As measured, LaAlO3 (perovskite) has a band gap of 5.6 eV (d-state bandgap). Within MS2, cubic LaAlO$_3$ (#221) is found to have a calculated energy gap of 3.7 eV.
Experiment gives HfRh (Pm-3m) a volume of 16.80 Å³/atom (diffraction). Within PBEsol, CsCl-type HfRh is found to have a V/N of 17 Å³ per atom.
hexagonal VMoSe$_2$Te$_2$ (#187) was studied in HSE06, where its maximum local spin moment equals 1.489 Bohr magnetons.
Within HSE06, rhombohedral CdHg$_3$ZnTe$_5$ (#160) is found to have a calculated smallest valence-to-conduction band gap at the same k-point of 0.397 eV.
CaPt2Ge2 (I4/mmm) was studied in r2SCAN, where its calculated energy gap equals 0.0 eV.
Within r2SCAN, HfNb2Mo (P4/mmm) is found to have a lattice parameter along the a axis of 3.247 Å, a c of 6.953 Å, a density of 10.43 g/cm³, a mean nearest-neighbour distance of 2.826 Å, a shortest Nb–neighbor distance in the first coordination shell of 2.769 Å and a largest Nb–ligand distance in the first coordination shell of 3.247 Å.
hexagonal NaCuSe (#194) was studied in PET-OMat-S (machine-learned potential), where its elastic tensor component C$_{44}$ equals 10.94 GPa, its Hill-averaged Poisson ratio equals 0.277, its longitudinal sound speed in the polycrystalline material equals 3.780 km s⁻¹, its transverse acoustic velocity v$_T$ in polycrystalline form equals 2.099 km s⁻¹ and its θ$_D$^el equals 254.2 K.
alpha-Sb$_2$Te$_3$ (+0.8% strain applied along the [1-100] axis) was studied in optB88-vdW, where its strain energy per atom equals 0.311 meV atom⁻¹ and its uniaxial stress σ (positive in tension) equals 0.378 GPa.
Within r2SCAN, MnP-type NiSi (Pnma) (-1% biaxial strain in the (100) plane) is found to have a DOS near E$_F$ (about ±0.2 eV) of 0.232 states/eV per atom, a strain energy per atom of 2.315 meV atom⁻¹ and an avg. in-plane stress (+ = tension) of -3.273 GPa.
tetragonal Rb$_3$AgBr$_2$ (#139) was studied in PBEsol, where its bulk modulus equals 11 GPa.
Within HISS, Au2InAlS2Se2 (P1) is found to have a V/N of 24 Å³ per atom.
MnTlAl2 (I4/mmm) was studied in LDA+SOC (remark: not the ground state), where its net magnetization equals 0.6 μB per atom.
Experimentally, Ga0.2In0.8Sb (alloy, F-43m) has a band gap of 0.23 eV (polycrystal, 300 K, electrical and optical). Within TASK, In4GaSb5 (R3m) (remark: doubtful: the gap is so narrow that the bands may be crossed or inverted) is found to have a calculated smallest valence-to-conduction band gap at the same k-point of 0.068 eV.
Within PET-OMAD-S+D3(BJ) (machine-learned potential), Li2Ag2TiS4 (I-42m) is found to have a Voigt–Reuss–Hill shear modulus of 18.54 GPa, a modulus of elasticity (Hill average) of 47.60 GPa, an elastic tensor component C$_{11}$ of 97.63 GPa, an elastic tensor component C$_{12}$ of 37.74 GPa, an elastic tensor component C$_{13}$ of 25.53 GPa and an elastic tensor component C$_{33}$ of 28.97 GPa.
Within PBEsol, tetragonal AlNiP (#139) is found to have a DOS near E$_F$ (about ±0.2 eV) of 0.380 states/eV per atom, a Voigt–Reuss–Hill shear modulus of 26.28 GPa, a modulus of elasticity (Hill average) of 74.08 GPa, an elastic tensor component C$_{11}$ of 190.2 GPa, an elastic tensor component C$_{12}$ of 79.86 GPa and an elastic tensor component C$_{13}$ of 107.4 GPa.
Within rev-vdW-DF2, Mg6Al2N (Fm-3m) (on the lattice of Mg6In2N) is found to have a DOS near E$_F$ (about ±0.2 eV) of 0.461 states/eV per atom.